DFT results

MgCdSn2O6 in R3, neutral Cd vacancy, 40-atom cell by PBE+D3 → net spin moment of the cell 1.999 μB, largest spin moment on one atom 0.309 μB
YScAl₂N₄ in Cmmm by GGA-PBE → volume 11 Å³/atom
Sr₂MgH₆, (10-10)-cut slab, about 9 Å thick (on the ordered crystal's own axes) by GGA-PBE → computed smallest direct gap 1.573 eV
HfTaC₂ (11-20) surface in R-3m, 9.6 Å film by r²SCAN (remark: doubtful: it includes the strain energy of another functional's geometry) → surface energy 3.7 J/m2
ordered InSe₀.₅S₀.₅ in R3m, ultrathin sheet, 1 layer by PBE+D3(BJ) → cleavage energy 0.3 J/m2
Bi₃SbTe₆ in Pm, ultrathin sheet, 2 layers by r²SCAN+D3(BJ) (remark: doubtful) → electron affinity 4.3 eV
Al₂In₂Sb₃N in Cmm2 by GGA-PBE (remark: doubtful: the cell and its end members may not have kept one structure) → energy of mixing from In4Sb3N and Al4Sb3N in the P-43m structure -17.47 meV/atom
orthorhombic magnesium silicon nitride (100) surface in Pna2₁, 10.6 Å film by SevenNet-l3i5 (machine-learned potential) → surface energy 1.9 J/m2
GeBi₂Te₄ in R-3m, ultrathin sheet, 1 layer by r²SCAN+rVV10 → mean distance to the nearest neighbour 3.024 Å, height between the outermost atoms 11.02 Å, lattice constant a 4.323 Å
InGa₅P₅As in P3m1 by GGA-PBE → bulk modulus 70 GPa
HfZr2TiN4 in Pmm2, neutral Zr vacancy (site 1 of 2), 32-atom cell, from the pure elements by GGA-PBE → formation energy 4.5 eV
nickel disilicide (NiSi₂) in P-3m1 by GGA-PBE → volume 13 Å³/atom [measured: NiSi2 (Fm-3m): volume = 13.17 Å³/atom (diffraction)]
Zn₂Al₃ in Immm by PET-MAD-S 1.6 (machine-learned potential) → volume 16 Å³/atom
SiTeS in I2₁2₁2₁ by GGA-PBEsol → highest zone-centre vibration of the computed cell 500.6 cm⁻¹, energy of mixing from SiS2 and SiTe2 in the I-42d structure 30.07 meV/atom
CuPt-type In₀.₅Al₀.₅P by PBE+D3 (remark: doubtful: it includes the strain energy of another functional's geometry) → formation energy -0.4 eV/atom
ordered YSc₂Al₀.₅In₀.₅N₄ in P-1 by MACE-MPA-0 (machine-learned potential) → formation energy -1.4 eV/atom
CdGeBr2Cl4, sheet by HSEsol (remark: doubtful: it includes the strain energy of another functional's geometry) → energy of mixing from CdGeBr6 and CdGeCl6 as such sheets 2.285 meV/atom
TaWS₃Se in C2/m, ultrathin sheet, 1 layer by PBE+D3(BJ) → cleavage energy 0.6 J/m2
lead metasilicate (PbSiO₃) in Pm-3m by GGA-PBEsol → mean distance to the nearest neighbour 2.010 Å, lattice constant a 3.712 Å, mean distance from Si to its 6 nearest neighbours 1.856 Å
Fe in Fm-3m, (001) surface, 3.4 Å film by GGA-PBEsol → work function 4.9 eV [measured: Fe (bcc, Im-3m): work function = 4.68 eV (single crystal, (001) face)]
orthorhombic vanadium(V) oxide (010) surface in Pmmn, 17.3 Å film by DFT-LDA (remark: doubtful: it includes the strain energy of another functional's geometry) → surface energy 1.0 J/m2
anatase iridium oxide in I4₁/amd by DFT-LDA (remark: doubtful: it includes the strain energy of another functional's geometry) → formation energy -0.9 eV/atom [measured: IrO2 (P42/mnm): formation enthalpy = -240.16 kJ/mol (298 K)]
Ti₃Co₃SiGe₂ in P-6 by MACE-MPA-0 (machine-learned potential) → bulk modulus 181 GPa
MgCdZnO₃ in P2₁, neutral O-site vacancy (V(O)) (next to 1 Cd, 1 Mg and 2 Zn), 24-atom cell, from the pure elements by SevenNet-0 (machine-learned potential) → formation energy 4.2 eV
Sc₉Al₆C₂N₁₃ in Cm, close pair by GGA-PBEsol → shortest distance between the two C atoms 1.573 Å
AgCrTe₂ (11-20) surface in P-3m1, 4.2 Å film by HSE → largest spin moment on one atom 3.653 μB
TiVO4 in P-421m, (100) surface, 6.8 Å film by PW91 → largest spin moment on one atom 1.480 μB
NaSbTe₂ in R-3m, neutral Sb-site vacancy (V(Sb)), 28-atom cell, from the pure elements by vdW-DF-C09 (remark: doubtful: it includes the strain energy of another functional's geometry) → formation energy 2.7 eV
ordered Sn₀.₅Si₀.₅O₂ (100) surface in P-42₁m, 4.5 Å film by r²SCAN+rVV10 (remark: doubtful: it includes the strain energy of another functional's geometry) → surface energy 0.8 J/m2
ordered In₀.₂₅Ga₀.₇₅As₀.₅Sb₀.₅ in P3m1, substitutional Be on the Ga site (Be(Ga)) (site 3 of 3), under +1.6% of biaxial strain in the (0001) plane, 1 in 12 by MACE-MPA-0+D3(BJ) (machine-learned potential) → substitution energy 1.0 eV
ordered In₀.₅Al₀.₅N in P3m1, substitutional Sn on the Al site (Sn(Al)), under +1.6% of biaxial strain in the (0001) plane (on the ordered crystal's own axes), 1 in 9 by GGA-PBEsol → substitution energy 3.1 eV
Pb3GeSSeTe2 in Pmm2 by rev-vdW-DF2 (remark: doubtful: it includes the strain energy of another functional's geometry) → formation energy -0.4 eV/atom